Within PBE, TiSiO4 [F-43m] is found to have a calculated energy band gap of 4.02 eV.
BaMnO3 [No. 186] (+1.5% (0001) biaxial strain) was studied in WC (remark: doubtful: the gap is so narrow that the bands may be crossed or inverted), where its calculated energy band gap equals 0.12 eV.
Within LDA, Ru2TaW [No. 47] (at a pressure of 5 GPa) is found to have a calculated energy band gap of 0.00 eV.
Within rev-vdW-DF2, AuInO [No. 111] is found to have a calculated energy band gap of 0.00 eV.
Mn3Co2Ni7 [P2/m] (+1.6% biaxial strain in the (001) plane) was studied in AM05, where its calculated energy band gap equals 0.00 eV.
Within TPSS, defect chalcopyrite Ga2HgSe4 (+2% (001) biaxial strain) is found to have a calculated energy band gap of 1.07 eV. Experimentally, unstrained Ga2HgSe4 (defect chalcopyrite, I-4) has a band gap of 1.95 eV (298 K).
Cd2SnZnO4 [Pm] (+2.4% biaxial strain in the (001) plane) was studied in PBEsol+D3(BJ), where its calculated energy band gap equals 0.00 eV.
Within HSE06@PBE, calcite CaCO3 [R-3c] (+1.6% biaxial strain in the (0001) plane) is found to have a calculated energy band gap of 7.22 eV.
Within PBE0@PBE, La2YAl3O9 [Cmmm] is found to have a calculated energy band gap of 5.65 eV.
Within GW (G0W0 from PBE), cubic CaTiO3 [Pm-3m] is found to have a calculated energy band gap of 3.30 eV. Measurements on CaTiO3 (Pnma) find a band gap of 3.5 eV (powder).
B3 OZn (uniaxially strained by +3% along [111], zero transverse strain) was studied in HSE06@PBE, where its calculated energy band gap equals 2.34 eV. Experiment gives unstrained OZn (zinc blende, F-43m) a band gap of 3.27 eV.
Mg2STe3Zn2 [No. 25] (using the Mg2Cd2STe3 cell parameters) was studied in HSE06@PBE, where its calculated energy band gap equals 1.75 eV.
Cs2Pb2Br3I3 [Cmmm] (+0.75% biaxial strain in the (010) plane) was studied in PBE0@PBE, where its calculated energy band gap equals 2.57 eV. Experimentally, Cs2Pb2Br3I3 (alloy, Pnma) has a band gap of 2.17 eV (film, 295 K, optical absorption).
As2P5Br3 [Cm] (on the lattice of As2P5Cl3) was studied in PBE+D3(BJ), where its calculated energy band gap equals 0.00 eV.
Al3NP2 [No. 156] (+3% (0001) biaxial strain) was studied in r2SCAN, where its calculated energy band gap equals 0.74 eV.
Within PBE+U, chalcopyrite InLiSe2 is found to have a calculated energy band gap of 1.71 eV. When InLiSe2 (Pna21) is measured, the band gap is 2.86 eV.
Pt4Au3 [R3m] was studied in PBE, where its calculated energy band gap equals 0.00 eV.
LaNaO6Ti2 [No. 25] was studied in r2SCAN, where its calculated energy band gap equals 2.48 eV.
Pb2TiHfO6 [Amm2] was studied in PBEsol, where its calculated energy band gap equals 2.24 eV.
Within LDA, Cr2O3 [No. 167] (remark: doubtful) is found to have a calculated energy band gap of 0.76 eV. In the lab, Cr2O3 (R-3c) shows a band gap of 3.5 eV (eskolaite).
NbRu2Si2Zr [No. 6] (at a pressure of 4 GPa) was studied in PBEsol, where its calculated energy band gap equals 0.00 eV.
NbO6Pb2Sb [No. 38] was studied in PBEsol, where its calculated energy band gap equals 0.34 eV.
ordered Sn0.75Si0.25O2 [No. 148] was studied in PBE, where its calculated energy band gap equals 1.20 eV.
Pd4PbSi [Pmmn] was studied in r2SCAN, where its calculated energy band gap equals 0.00 eV.